Simulation summary

Calculations on NaDyPb2 (P4/mmm) with PET-OMat, quasi-harmonic to first order (on a structure that the potential relaxed and DFT didn't) yield an orientationally averaged coefficient of linear thermal expansion α at 300 K from a machine-learned interatomic potential of 34.2 ppm/K, a MLIP-predicted mode-averaged Gruneisen parameter at T = 300 K of 2.24, an a-axis CTE at 300 K (MLIP) of 58.0 ppm/K, an α_b (300 K, MLIP) of 58.0 ppm/K and an axial thermal expansivity (1/c)(dc/dT) at 300 K from an ML potential of -13.3 ppm/K.
With DFT (r2SCAN), we obtain for AlGeSe (R-3m) a VB1–VB2 splitting at the VBM of 0.00 eV, a minimum energy separation to the next conduction band for states near the CBM of 0.18 eV, a minimum VB1–VB2 splitting over states near the VBM of 0.00 eV and an average intralayer effective mass of electrons at the r²SCAN level of 0.48 m₀.
Calculations on tetragonal BaWO4 with DFT (r2SCAN) (remark: without LO-TO splitting) yield a highest-frequency Γ mode without LO–TO splitting of 938 cm^-1. In the lab, BaWO4 (I41/a) shows a highest zone-centre phonon of 924 cm⁻¹ (scheelite, tetragonal, powder, Raman).
Calculations on ReO2I2 (I4/mmm, tetragonal) with anisotropic Eliashberg theory in PBEsol yield a critical temperature within the anisotropic Migdal–Eliashberg formalism of 4.6 K.
Calculations on LiMgPt2Sb2 (I-42d, tetragonal) with DFT (r2SCAN) yield a V/N of 20.1 A^3/atom.
With r2SCAN with spin-orbit coupling, we obtain for hexagonal Na3Sb (P63/mmc, hexagonal) an E_inv (r2SCAN, negative for inverted bands) of 0.85 eV.
Calculations on MoRuZn (P4/mmm, tetragonal) with DFT (r2SCAN) yield a V/N of 14.3 A^3/atom.
With DFT (r2SCAN), we obtain for La3SiH4 (P4/mmm) a density of 5.32 g/cm³, a ΔE vs. competing phases of 25 meV per atom, a cohesive energy of 3.96 eV per atom and a DOS at the Fermi level of 0.30 per eV per atom.
With r2SCAN+rVV10, we obtain for Y5C3 (R-3m, rhombohedral) an average 700–1350 nm optical absorption per particle volume for a small spherical nanoparticle in water of 5.8 μm² per μm³ and an average 400–700 nm optical absorption per particle volume for a small spherical nanoparticle in water of 18.5 μm² per μm³.
Calculations on NaNbSiO5 (Cc, monoclinic) with DFT (r2SCAN) yield a density of 3.80 g/cm³, a ΔE vs. competing phases of -11 meV per atom and a cohesive energy of 6.15 eV per atom.
Calculations on Cs2AgGaF6 (P-3m1) with r2SCAN+rVV10 yield a V/N of 17.2 A^3/atom.
Calculations on Nowotny–Juza LiZnN with r2SCAN, without spin-orbit coupling yield an electron effective mass m* of 0.16 m₀.
Calculations on ScSI (Pmmn, orthorhombic) with r2SCAN+D4 yield a minimum VB1–VB2 splitting over states near the VBM of 0.28 eV, a lowest hole effective mass in any crystal direction of 0.23 m₀, a hole effective mass in the heaviest direction of 1.48 m₀, a VB1–VB2 splitting at the VBM of 0.35 eV, an in-plane electron effective mass anisotropy ratio (max/min) of 5.8 and a smallest principal electron effective mass in the layer plane of 0.85 m₀.
With DFT (r2SCAN), we obtain for ScSbTe (P4/nmm, tetragonal) an electron-phonon resistivity at 300 K of 22.3 μΩ-cm.
Calculations on beta-TeI (C2/m) with r2SCAN+rVV10 yield a hole effective mass in the heaviest direction of 1.54 m₀, a hole DOS mass of 1.44 m₀, a VB1–VB2 splitting at the VBM of 0.12 eV, a minimum VB1–VB2 splitting over states near the VBM of 0.01 eV and an average effective mass of the heavier carrier of 1.23 m₀.
With DFT (PBEsol), we obtain for Zr3Zn (P4/mmm, tetragonal) an ω_log of 11.2 meV, a clean-limit London penetration depth of 58 nm, an intrinsic coherence length ξ_0 of 66 nm, a relative spread of the superconducting gap Δ_k across the Fermi surface of 28 % and a twice the first moment of the Eliashberg function α²F(ω) of 164 meV².